Within GGA-PBE, neutral V$_{Ta}$ in trigonal TaGe$_2$ (tantalum digermanide) (space group #153) (Ta-rich limit, 27-atom supercell) is found to have a defect formation energy of 2.07 eV.

Within PBE+D3(BJ), monoclinic Li$_3$AlGa$_2$S$_6$ (space group #5) is found to have a mean electronic relative permittivity of 5.495.

Within PET-OMat-S (machine-learned potential), a neutral N vacancy (site 1 of 2) in Ti2HfCN2 (space group Imm2) (30-atom cell, from the pure elements) is found to have a defect formation energy of 2.77 eV.

Within GGA-PBEsol, neutral V$_{N}$ (next to 3 Ge and 1 Sn) in rhombohedral ordered Ge$_2$Sn$_{0.5}$Si$_{0.5}$N$_4$ (space group #160) (28-atom supercell, referenced to the pure elements) is found to have a defect formation energy of 1.59 eV.

Within GGA-PBE, neutral Al$_{Ru}$ in trigonal RuCu$_2$Al$_6$ (space group #164) (periodic cell with 36 atoms) is found to have a density of states within about 0.4 eV of the Fermi level of 0.343 states/eV per atom.

Within r²SCAN, Ga$_{Hg}$ (site 2 of 3) in hexagonal HgS (mercury sulfide) (space group #186) (1/18 substitution) is found to have a substitution energy of -0.99 eV.

Sb$_{Te}$ (next to 3 Ge and 3 Sc) in trigonal Sc$_2$Ge$_2$Te$_5$ (space group #164) (5% Sb-doped) was studied in r²SCAN+rVV10, where its lattice constant a equals 4.152 Å, its lattice constant c equals 17.13 Å, its mean distance from the doped site to its 6 nearest neighbours equals 2.938 Å and its change in volume per atom equals -0.672 %.

Within GGA-PBE, HfTiSi2 (space group Pmc21) is found to have a lattice constant a of 3.720 Å, a lattice constant b of 5.145 Å, a lattice constant c of 6.752 Å, a density of 7.260 g/cm³, a mean distance to the nearest neighbour of 2.538 Å and a shortest distance between two atoms of 2.433 Å.

The (110) surface of Cu4OS (space group P-43m) (9.6 Å film) was studied in PBE+U+D3(BJ), where its ionization energy equals 5.40 eV.

Within GGA-PBEsol, Hg$_{Na}$ in orthorhombic NaIO$_2$F$_2$ (space group #63) (1/4 substitution) (remark: doubtful) is found to have a net spin moment of the cell of 1.001 μB.

Within PET-MAD-S 1.6 (machine-learned potential), Sb substituting for S in Pt2SSe3 (space group P3m1) (1 in 4) (remark: doubtful: it includes the strain energy of another functional's geometry) is found to have a substitution energy of -0.10 eV.

monoclinic Ta$_2$VNb$_3$C$_6$ (space group #12) was studied in r²SCAN (remark: doubtful: it includes the strain energy of another functional's geometry), where its energy of mixing from TaNbC2 and VNbC2 in the C2/m structure equals 4.655 meV/atom.

Within LDA, rhombohedral ordered Cd$_{0.5}$Mg$_{0.5}$S$_{0.5}$Se$_{0.5}$ (space group #160) (remark: doubtful: it includes the strain energy of another functional's geometry) is found to have an energy of formation of -0.95 eV/atom.

rhombohedral ordered In$_{0.6}$Ga$_{0.4}$P$_{0.8}$As$_{0.2}$ (space group #160) was studied in PET-OMAD-S (machine-learned potential), where its bulk modulus equals 66 GPa.

In2Al3As3P2 (space group Imm2) was studied in GGA-PBE (remark: doubtful: it includes the strain energy of another functional's geometry), where its energy of formation equals -0.40 eV/atom.

Within r²SCAN+rVV10, rhombohedral MnBi$_2$Se$_2$Te$_2$ (space group #160) is found to have a net moment of 0.71 μB/atom.

orthorhombic ordered Hf$_{0.25}$Zr$_{0.5}$Ti$_{0.25}$O$_2$ (space group #35) was studied in GGA-PBE, where its theoretical widest gap near the Fermi level equals 2.525 eV and its theoretical gap between filled and empty levels equals 2.525 eV.

Within LDA, the (110) tetragonal TiRuNiAl surface (space group #99) (t$_{film}$ = 8.7 Å) is found to have a density of states within about 0.2 eV of the Fermi level of 0.496 states/eV per atom.

Within PBE+D3, Si4C3Ge (space group P-43m) (remark: doubtful) is found to have a density of states within about 0.4 eV of the Fermi level of 0.116 states/eV per atom.

Ti$_{In}$ (site 1 of 2) in tetragonal AgCuIn$_2$Te$_4$ (space group #82) (1/8 substitution) was studied in rev-vdW-DF2+U, where its net spin moment of the cell equals 0.924 μB and its largest spin moment on one atom equals 0.744 μB.

orthorhombic HfTiCSi (space group #31) was studied in MS2, where its density of states within about 0.4 eV of the Fermi level equals 0.359 states/eV per atom.

the (001) orthorhombic Fe$_2$RhCo surface (space group #63) (t$_{film}$ = 8.3 Å) was studied in MACE-MPA-0 (machine-learned potential), where its surface energy equals 2.09 J/m2.

Heusler VMn$_2$Al was studied in GGA-PBEsol (remark: doubtful), where its volume equals 11.8 Å³/atom.

Bi$_{Se}$ (site 4 of 5) in a sheet of Sn$_3$SSe$_5$ (1/15 substitution) was studied in GGA-PBEsol (remark: doubtful), where its work function equals 5.18 eV.

orthorhombic ordered LiTa$_{0.5}$Nb$_{0.5}$O$_3$ (space group #38) was studied in GGA-PBE, where its lattice constant a equals 5.672 Å, its lattice constant b equals 6.639 Å, its lattice constant c equals 7.622 Å, its density equals 4.440 g/cm³, its mean distance to the nearest neighbour equals 1.910 Å and its shortest distance between two atoms equals 1.783 Å.

Within r²SCAN+D3(BJ)-ATM, a 2D sheet of monoclinic TaWS$_4$ (space group #8) (1 monolayer) is found to have a work function of 5.98 eV.

Within LDA, the (111) surface of Fe3Ge (space group Pm-3m) (10.5 Å film) is found to have a work function of 4.98 eV.

Within GGA-PBEsol, neutral V$_{P}$ in orthorhombic Si$_2$P$_2$S (space group #36) (periodic cell with 30 atoms) is found to have a net spin moment of the cell of 1 μB and a largest spin moment on one atom of 0.170 μB.

Within r²SCAN+rVV10, a thin (11$\bar{2}$0)-oriented layer of Ga$_2$NAs (roughly 7 angstroms thick, using the ordered phase's crystallographic axes, outermost arsenic atoms replaced by antimony) is found to have an ionization energy of 4.90 eV.

The (100) surface of rutile TiO2 (space group P42/mnm) (7.0 Å film) was studied in WC, where its ionization energy equals 7.68 eV. In experiments on TiO2 (P42/mnm), the ionisation energy is 7.36 eV (single crystal, (001) face, photoelectron spectroscopy).

P$_{N}$ (site 2 of 2) in trigonal TaMoN$_2$ (space group #164) (12.5% P-doped) was studied in GGA-PBE, where its density of states within about 0.4 eV of the Fermi level equals 0.428 states/eV per atom.

tetragonal zirconia was studied in r²SCAN, where its lattice constant a equals 3.601 Å, its lattice constant c equals 5.228 Å, its density equals 6.036 g/cm³, its mean distance to the nearest neighbour equals 2.074 Å and its shortest distance between two atoms equals 2.074 Å. In experiments on ZrO2 (P42/nmc), a = 5.11 Å (tetragonal, face-centred fluorite-type cell) and the density is 6.16 g/cm³ (tetragonal).